Calculated properties

formula  space group  case  experimental value  theory  remark  computed band gap [eV]
ordered MgS₀.₅Te₀.₅  R3m  shear strain of +3% between the [11̄00] and [0001] directions  -  r2SCAN  -  2.1
Sr₂MnTeO₆  Fm3̄m  -  -  BEEF-vdW  not the ground state  0.0
BiOF  R3̄m  using the ErOF cell parameters  BiOF (P4/nmm): optical gap 3.67 eV (from a Tauc plot for an indirect gap, at an unstated temperature, by diffuse reflectance, on a powder)  r2SCAN0  -  4.9
BaHOI  P6₃mc  at a pressure of 1.5 GPa  -  HSE06  -  5.1
LiO  P42/mnm  -1.6% uniaxial strain along [100]  unstrained LiO (P63/mmc): optical gap 3.0 eV (powder, 295 K, UV/Vis diffuse reflectance)  DD-RSH-CAM  -  9.0
Ba₂ZnF₆  P3̄m1  -  -  r2SCAN+D3(BJ)-ATM  -  6.8
WPt₈  I4/mmm  -  -  HSE06  -  0.0
ordered InP₀.₆As₀.₄  Imm2  -  InP0.6As0.4 (alloy, F-43m): band gap 0.93 eV (film, 4 K, photoluminescence)  HISS  -  1.3
Al2Si2O7  C2/m  -  -  PBEsol  -  5.3
TeO₃  R3̄c  -  band gap 3.25 eV (VF3-type rhombohedral (phase I, beta-TeO3), powder)  HSE06  -  3.0
WMoRu2  P4/mmm  -  -  LDA  -  0.0
Sc₃SnO  Pm3̄m  -  -  HISS  -  0.0
SnZrI₆  R3̄  -  -  HSE06  -  1.7
ordered Mg₀.₁₂₅Zn₀.₈₇₅S₀.₇₅Se₀.₂₅  P3m1  using the CdZn₇S₆Se₂ cell parameters  -  PBEsol  -  1.5
NbCoMo₄  Cmmm  using the NbWMo₄ cell parameters  -  TM  -  0.0
ZrSn3S7Se  P3m1  -  -  HISS  -  1.6